Compound & Space group & System & Method & Remark & Result & measured \\
\hline
BaZrF6 & Cmme & - & LDA & - & calculated lowest direct band-gap energy E$_{dir}$ 6.635 eV & - \\
Rh2O3(II)-type indium oxide & - & -1.5% biaxial strain in the (010) plane & HSE06 & - & calculated lowest direct band-gap energy E$_{dir}$ 2.603 eV; energy difference ΔE with respect to the unstrained lattice 5.472 meV per atom; mean in-plane stress σ$_{∥}$ (positive = tensile) -4.854 GPa & unstrained In2O3 (Ia-3): band gap = 2.6 eV \\
Ba$_{2}$N$_{2}$F & C2/c & - & PBEsol & - & density of states within about 0.2 eV of the Fermi energy 0.382 states/eV per atom; arithmetic mean of the Voigt and Reuss shear moduli 20.69 GPa; Hill-averaged Young's modulus 53.62 GPa; Poisson's ratio ν$_{H}$ in the Hill approximation 0.296; speed of sound (longitudinal, polycrystalline) 3.574 km s⁻¹; transverse sound velocity v$_{t}$ of the polycrystalline aggregate 1.925 km s⁻¹ & - \\
CsK3Se2 & P-4m2 & - & r2SCAN & - & a-axis lattice constant 5.592 Å; unit cell dimension c 7.906 Å; ρ$_{calc}$ 2.742 g/cc; mean nearest-neighbor separation 3.401 Å & - \\
MnGe$_{4}$ & Im$\bar{3}$m & - & r2SCAN & doubtful & formation energy per atom 0.23 eV/atom & - \\
CaWO4 & I41/a & -2% uniaxial strain along [001] & optB88-vdW & - & atomic volume 13.1 Å³ per atom & unstrained CaWO4 (I41/a): volume = 13.04 Å³/atom (298 K, diffraction) \\
CoBiS & Pmn2$_{1}$ & - & PBEsol & - & elastic Debye temperature θ$_{D}$ 330.5 K & - \\
Mn$_{3}$Zn$_{2}$Al & Cmmm & - & PBEsol & - & atomic volume 12.7 Å³ per atom & - \\
beta1-trinickel silicide & - & +1% uniaxial strain along [110] & PET-OMAD-S (machine-learned potential) & without LO-TO splitting & highest phonon wavenumber at q = 0 (without LO–TO splitting) 338 cm^-1 & - \\
InAlO$_{3}$ & R3c & - & HSE06 & - & calculated energy gap 4.12 eV & - \\
ScAlN$_{2}$ & P3m1 & +1% biaxial strain in the (11-20) plane & HSE06 & - & calculated lowest direct band-gap energy E$_{dir}$ 4.419 eV & - \\
chalcopyrite silver indium telluride & - & +1.5% uniaxial strain along [110] & HSE06 & - & atomic volume 34.4 Å³ per atom & unstrained AgInTe2 (I-42d): volume = 33.02 Å³/atom (diffraction) \\
K$_{2}$SeS & P6$_{3}$mc & +1.5% biaxial strain in the (0001) plane & PBEsol & doubtful & one-third of the trace of the high-frequency dielectric tensor 3.861; direction-averaged n(0) 1.965 & - \\
Li$_{4}$CuNCl$_{2}$ & Immm & - & HSE06 & - & ρ$_{calc}$ 2.340 g/cc; mean nearest-neighbor separation 2.078 Å; a-axis lattice constant 3.648 Å; b-axis lattice constant 5.909 Å; unit cell dimension c 11.60 Å; average distance from Cl to its 6 nearest neighbors 2.546 Å & - \\
wurtzite boron nitride & - & +0.75% shear strain between [11-20] and [1-100] & PET-OMat-S (machine-learned potential) & - & lowest optical phonon frequency at Γ (imaginary shown as negative) 454.5 cm^-1 & - \\
GeSi2 & Imma & - & PET-OMat-S (machine-learned potential) & - & lattice thermal conductivity (κ$_{xx}$ + κ$_{yy}$ + κ$_{zz}$)/3 at room temperature 46.62 W/m·K; average lattice thermal conductivity of the isotopically pure crystal at room temperature 52.06 W/m·K & - \\